First-principles data

| Crystal | Symmetry | System | Functional | Remark | Result | experiment |
|---|---|---|---|---|---|---|
| rhombohedral ordered AlP0.8Sb0.2 | #160 | - | HSEsol | - | computed band gap Eg 0.45 eV | - |
| rhombohedral sodium calcium lead bromide Na2CaPbBr6 | #146 | - | DFT (r2SCAN) | - | min. optical phonon freq. at Γ (imag. as negative) 45.95 cm^-1 | - |
| monoclinic intermetallic Ca4Pt | #10 | - | DFT (r2SCAN) | - | bulk modulus K 20 GPa | - |
| ZrPdSn | F-43m | +2% biaxial strain in the (111) plane | DFT (r2SCAN) | - | lattice parameter a 6.417 Å; mass per unit volume 7.960 g cm⁻³; mean nearest-neighbour (NN) spacing 2.733 Å; shortest Zr nearest-neighbour distance 2.728 Å; maximum first-shell Zr–neighbour separation r_max 2.795 Å; perpendicular strain ε⊥ along the (111) normal -1.446 % | unstrained ZrPdSn (AgAsMg type, F-43m): density 8.32 g/cm³ (powder, X-ray density); unstrained ZrPdSn (F-43m): a = 6.321 Å (diffraction) |
| monoclinic ordered In1.5Al0.5S3 | #8 | [100], [010] shear strain component = +1.2% | r²SCAN+D3(BJ) | doubtful: the cells may differ in a second way, such as a distortion that only some of them made, so their differences needn't come from the stated change | energy relative to the unstrained structure -0.381 meV/atom; shear stress 0.120 GPa | - |
| orthorhombic La3P2O | #71 | - | DFT (PBEsol) | - | atomic volume 23.2 Å^3/atom | - |
| rhombohedral Ga2AlB2Sb5 | #160 | - | HISS | - | computed band gap Eg 0.47 eV | - |
| hexagonal intermetallic Pd3Cu | #194 | - | DFT (PBEsol) | - | elastic constant C33 301.5 GPa; elastic constant C44 36.67 GPa; Poisson's ratio (Voigt–Reuss–Hill average) 0.378; isotropic aggregate VP 4.793 km/s; shear sound speed (polycrystalline) 2.126 km/s; Debye temperature derived from elastic moduli 297.5 K | - |
| FrCsIn2S4 | C2 | - | DD-RSH-CAM | - | computed band gap Eg 4.53 eV | - |
| orthorhombic gallium telluride Ga2Te3 | #44 | - | hybrid DFT (HSE06) | - | computed band gap Eg 0.97 eV | Ga2Te3 (sphalerite, F-43m): band gap 1.35 eV (298 K) |
| Ti3MoC3N | Amm2 | - | DFT (PBEsol) | without LO-TO splitting | highest optical phonon frequency at Γ 739 cm^-1 | - |
| NaCl-type MgTe | - | +4.5% equibiaxial strain in (111) | LAK | - | energy relative to the unstrained structure 33.26 meV/atom; average in-plane normal stress (+ tensile, − compressive) 4.040 GPa | - |
| orthorhombic PbCdSn2TeSe3 | #47 | - | DFT-LDA | - | ΔEf -0.38 eV atom⁻¹ | - |
| Al6P2AsSb3 | P3m1 | +1.5% biaxial strain in the (11-20) plane | hybrid DFT (HSE06) | - | computed Eg (direct) 0.809 eV; energy relative to the unstrained structure 5.176 meV/atom; average in-plane normal stress (+ tensile, − compressive) 2.089 GPa | - |
| Ca2SnSiAs4 | I-4 | - | PET-OMAD-S (machine-learned potential) | - | elastic constant C11 105.7 GPa; elastic constant C12 45.37 GPa; elastic constant C13 31.43 GPa; elastic constant C33 27.17 GPa; elastic constant C44 11.74 GPa | - |
| cubic intermetallic Pt2Al | #225 | - | hybrid DFT (HSE06) | - | density of states within about 0.2 eV of the Fermi energy 0.254 states/eV per atom; average Fermi velocity 11.26 10⁵ m/s | - |
| La3Ga2 | I4/mmm | -1.5% biaxial strain in the (001) plane | DFT (r2SCAN) | - | atomic volume 28.2 Å^3/atom | - |
| monoclinic HfZr2Se3Te3 | #8 | - | BEEF-vdW | - | atomic volume 30.4 Å^3/atom | - |
| L12-ordered Pt3Ni | - | [110], [001] shear strain component = +4.5% | vdW-DF-C09 | doubtful | magnetic moment 0.30 μ_B/atom | - |
| tetragonal ordered Cs0.25K0.75H | #139 | +2.4% (001) biaxial strain, out-of-plane dimension fixed | hybrid DFT (HSE06) | - | computed Eg (direct) 3.616 eV | - |
| trigonal CsZnSbBr6 | #149 | - | DFT-LDA | doubtful: it includes the strain energy of another functional's geometry | ΔEf -1.21 eV atom⁻¹ | - |
| monoclinic Sr4Au2AsP | #10 | - | hybrid DFT (HSE06) | - | average distance from the Sr site to its 6 nearest neighbors 3.209 Å | - |
| tetragonal tantalum sulfide Ta3S2 | #139 | - | HSE06+D3(BJ) | doubtful: this method may have relaxed the cell to another structure than the given one | density of states within about 0.4 eV of the Fermi energy 0.380 states/eV per atom; highest phonon frequency at q = 0 for the cell used in the calculation 397.0 cm^-1 | - |
| HfSnS2Te2 | P3m1 | - | vdW-DF | - | density of states within about 0.2 eV of the Fermi energy 0.466 states/eV per atom | - |
| tetragonal intermetallic BaMgAl | #139 | [110] axis strained uniaxially by +1% | hybrid DFT (HSE06) | - | computed band gap Eg 0.00 eV | - |
| tetragonal intermetallic Hf2MoPd | #123 | - | r²SCAN+SOC | - | density of states within about 0.2 eV of the Fermi energy 0.662 states/eV per atom; average Fermi velocity 4.092 10⁵ m/s | - |
| B20 PtAl | - | [110], [001] shear strain component = +1.5% | DFT (r2SCAN) | - | mean nearest-neighbour (NN) spacing 2.599 Å; shortest Al nearest-neighbour distance 2.594 Å; maximum first-shell Al–neighbour separation r_max 2.641 Å | - |
| tetragonal magnesium zinc telluride MgZn2Te3 | #115 | - | PET-OMAD-S (machine-learned potential) | - | direction-averaged lattice contribution to the thermal conductivity at 300 K 9.964 W m-1 K-1; phonon thermal conductivity κph in the plane normal to c at 300 K 11.04 W m-1 K-1; c-axis lattice thermal conductivity at 300 K 7.806 W m-1 K-1; isotropic average of the lattice thermal conductivity tensor at 300 K in the absence of isotopic disorder 10.29 W m-1 K-1 | - |
| K2Tl3InBr6 | C2 | +1.5% biaxial strain in the (001) plane, other dimensions held | hybrid DFT (HSE06) | - | computed Eg (direct) 3.374 eV | - |
| Sr4AgAs | P2/m | - | r²SCAN+D3(BJ) | - | atomic volume 41.9 Å^3/atom | - |
| Ge4Sn | C2/m | - | GFN1-xTB (tight binding) | - | atomic volume 25.7 Å^3/atom | - |
| chalcopyrite MgSiP2 | #122 | in the unit cell of CdSiP2 | GLLB-SC | - | computed Eg (direct) 2.748 eV | unstrained MgSiP2 (chalcopyrite, I-42d): band gap 2.34 eV (UV-vis-NIR transmittance) |